- orthorhombic BiNbO₄ (bismuth orthoniobate) (space group Cmc2₁, No. 36): r2SCAN mean atomic volume 13.9 Å^3/atom [expt.: BiNbO4 (P-1): volume = 13.55 Å³/atom (diffraction)]
- Mg5CdS6, (010) film, about 11 Å thick ({110} on the underlying cubic axes): r2SCAN electron affinity χ 3.09 eV
- rhombohedral CuIrS₂ (space group R3̄m, No. 166), (112̄0) surface, 14.3 Å slab: r2SCAN+SOC electron affinity χ 4.88 eV
- orthorhombic Rb₂PdF₂Cl₂ (space group Pmm2, No. 25), neutral missing Cl atom (VCl), 28-atom supercell: optPBE-vdW net magnetic moment of the simulation cell (spin only) 0.999 Bohr magnetons, largest local magnetic moment (spin contribution) 0.687 Bohr magnetons
- Sr2InSn (space group P21/m), Hf substituting for Sr (next to 4 In and 3 Sn), 1 in 16: r2SCAN D(E) averaged from about 0.4 eV below to about 0.4 eV above EF 0.430 states/eV per atom
- orthorhombic V₁₁Cr (space group Cmmm, No. 65), (010) surface, 18.8 Å slab: LDA D(E) averaged from about 0.2 eV below to about 0.2 eV above EF 1.626 states/eV per atom
- Ta3Nb5Pb (space group Imm2): HSE06 (remark: doubtful: the cells may differ in a second way, such as a distortion that only some of them made, so their differences needn't come from the stated change) D(E) averaged from about 0.4 eV below to about 0.4 eV above EF 0.650 states/eV per atom, ΔE_mix vs. I4/mmm Nb₈Pb and I4/mmm Ta₈Pb -12.19 meV per atom
- monoclinic V₈AlGe₂ (space group C2/m, No. 12): r2SCAN D(E) averaged from about 0.4 eV below to about 0.4 eV above EF 0.753 states/eV per atom
- Ni2AuSn4 (space group R-3m), (11-20) surface, 4.2 Å film: r2SCAN+rVV10 (remark: doubtful) D(E) averaged from about 0.2 eV below to about 0.2 eV above EF 0.489 states/eV per atom
- hexagonal CsCoF₃ (space group P6₃/mmc, No. 194), (112̄0) surface, 12.5 Å slab: HSE06 (remark: doubtful: the reference from which the result counts may be unsound) surface energy σ 0.10 J m-2
- Mg4CdTe5 (space group Cm), neutral Mg vacancy (site 3 of 4), 30-atom cell, from the pure elements: MACE-MPA-0+D3(BJ) (machine-learned potential) energy of formation 2.93 eV
- cubic Ba₃Nb₄O₁₂ (space group Im3̄m, No. 229), neutral Ba-on-Nb antisite defect (BaNb), 38-atom supercell: LDA D(E) averaged from about 0.4 eV below to about 0.4 eV above EF 0.077 states/eV per atom
- orthorhombic Ti₃Sn (space group Pmmn, No. 59): PBEsol ΔEf -0.34 eV/atom
- hexagonal Cd₃SSeTe (space group P6₃mc, No. 186): Stillinger-Weber (force field) elastic modulus C44 26.46 GPa, Poisson's ratio from the Hill-averaged bulk and shear moduli 0.268, polycrystalline P-wave velocity 3.947 km s⁻¹, aggregate shear-wave velocity VS 2.224 km s⁻¹, elastic Debye temperature θD 240.8 K
- orthorhombic Mg₂ZrIr₃ (space group Cmmm, No. 65): PBEsol mean atomic volume 15.5 Å^3/atom
- HfNb11 (space group Cmmm), (010) surface, 20.9 Å film: r2SCAN+SOC D(E) averaged from about 0.2 eV below to about 0.2 eV above EF 1.379 states/eV per atom
- monoclinic Ti₄GaGe₇ (space group C2, No. 5): SOGGA D(E) averaged from about 0.4 eV below to about 0.4 eV above EF 0.293 states/eV per atom
- rhombohedral La₂SeF₂Cl₂ (space group R3̄m, No. 166), neutral missing La atom (VLa), 28-site supercell, all Δμ = 0 relative to the elemental phases: PET-OMat-S+D3(BJ) (machine-learned potential) (remark: doubtful: the cell, or its vacuum, may be too small for this result) energy of formation 9.11 eV
- rhombohedral Ge₂Bi₂S₂Te₃ (space group R3m, No. 160), As atom occupying a Te lattice site (AsTe) (next to 3 Ge), dopant: As, 16.7%: HSE06 calculated gap between the highest occupied and lowest unoccupied levels 0.000 eV
- cubic IrAsSe (space group P2₁3, No. 198): MS2 photon energy at which the absorption coefficient reaches 10 μm⁻¹ 2.173 eV, reflectivity R(λ = 589 nm) 46.04 %, real refractive index (589 nm) 5.196, 589 nm extinction coefficient 0.357, real refractive index (193 nm) 1.858, 193 nm extinction coefficient 2.464
- hexagonal NiCl₂ (nickelous chloride) (space group P6₃mc, No. 186): HSE06 total magnetic moment per atom 0.67 Bohr magnetons per atom
- hexagonal BaCu₂Al (space group P6₃/mmc, No. 194), (101̄0) surface, 3.7 Å slab: r2SCAN+SOC surface energy σ 1.14 J m-2
- 1T-niobium(IV) selenide: HSE06+D3(BJ) D(E) averaged from about 0.4 eV below to about 0.4 eV above EF 0.432 states/eV per atom
- orthorhombic KTl₂F₇ (space group Cmmm, No. 65): vdW-DF2 conduction-band effective mass 0.41 m_0
- tetragonal Nb₂VW (space group P4/mmm, No. 123), Zr atom occupying a vanadium lattice site (Zr_{V}), 1 out of 8: PBEsol (remark: not the ground state; doubtful) ΔE_sub 0.41 eV
- orthorhombic AgAuCuGa₂ (space group Fmm2, No. 42): PBEsol (remark: doubtful: it relaxed to a cell whose proportions differ from the given one's by over 8%) D(E) averaged from about 0.4 eV below to about 0.4 eV above EF 0.293 states/eV per atom, ΔE_mix vs. I4mm Ag₂CuGa₂ and I4mm Au₂CuGa₂ -13.28 meV per atom
- Sc3Sb2S (space group P-3m1), (11-20) surface, 5.9 Å film: r2SCAN mean nearest-neighbor separation 2.717 Å, slab thickness d between the centres of the outermost atoms 4.542 Å, shortest interatomic distance 2.500 Å
- cubic Y₂CuGa (space group Fm3̄m, No. 225), (110) surface, 4.9 Å slab: PBEsol calculated band gap Eg 0.00 eV
- AgInTe2 (space group Pna21), Zn substituting for In, 1 in 8: r2SCAN+rVV10 (remark: doubtful: it includes the strain energy of another functional's geometry) ΔE_sub 0.49 eV
- tetragonal NbRh₂Al (space group P4/mmm, No. 123), (110) surface, 4.1 Å slab: PBEsol calculated band gap Eg 0.00 eV
- tetragonal BaYIn₂ (space group P4/mmm, No. 123), (110) surface, 5.5 Å slab: LDA D(E) averaged from about 0.2 eV below to about 0.2 eV above EF 0.970 states/eV per atom
- monoclinic ordered Hg₀.₅Zn₀.₅Se₀.₂₅Te₀.₇₅ (space group Pm, No. 6), I atom occupying a Se lattice site (ISe) (site 1 of 2), 1 out of 4: PET-MAD-S 1.6+D3(BJ) (machine-learned potential) ΔE_sub 0.00 eV